Simulation summary

r²SCAN predicts that Zr₄C₃O in Pm3̄m, #221 has a ΔH_f of -1.5 eV per atom. r²SCAN predicts that Na3MgF5 in P63/mcm has a net spin moment of 0.0 Bohr magnetons per atom. r²SCAN+rVV10 gives LaAsO3 in Pnma a volume of 14 Å3/atom. r²SCANh predicts that Sr₂SiS₄ in Pnma, #62 has a calculated band gap E_g of 4.1 eV. Experiment gives Sr2SiS4 (monoclinic P21/m) a band gap of 4.35 eV (powder, diffuse reflectance). r²SCAN gives double perovskite Sr₂ScMoO₆ a volumetric mass density of 5.33 g cm⁻³, a decomposition energy (negative if stable) of -19 meV/atom, an atomisation energy per atom of 6.13 eV per atom and a total DOS at the Fermi energy of 0.29 per eV per atom. r²SCAN gives LiCr₂BO₈ in P4̄, #81 a net spin moment of 0.0 Bohr magnetons per atom. r²SCAN gives NaAl(SO₄)₂ in C2/m, #12 a volume of 12 Å3/atom. r²SCAN+rVV10 gives CsSnS₂ in C2, #5 a net spin moment of 0.0 Bohr magnetons per atom. r²SCAN gives Ag₅Hg₂Cl₉ in C2/m, #12 a volume of 24 Å3/atom. r²SCAN gives CsTaTe₃ in C222₁, #20 a ΔH_f of -0.8 eV per atom. r²SCAN+rVV10 gives YbLuCuSe₃ in Cmcm, #63 a volumetric mass density of 8.25 g cm⁻³, a decomposition energy (negative if stable) of 33 meV/atom and an atomisation energy per atom of 4.85 eV per atom. r²SCAN gives Y₁₃Ni₂Al₃ in Immm, #71 a maximum atomic magnetic moment μ_max of 0.84 μB, a net magnetization of 0.00 T, a modulus of the electron spin polarization P(E_F) of 0.0 % and a magnetic energy difference ΔE = E_other − E_FM (lowest-energy other order) of -8 meV per magnetic atom. PBE predicts that Cs₃Sc₂Br₉ in P3̄m1, #164 has a calculated smallest direct gap of 2.96 eV. r²SCAN+rVV10 predicts that NaBaP in F4̄3m, #216 has a ΔH_f of -0.9 eV per atom. HSE06 gives Ba₃Si₂O₇ in R3m, #160 a volume of 17 Å3/atom. r²SCAN predicts that Ba₄CoO₅ in Cmcm, #63 has a volume of 19 Å3/atom.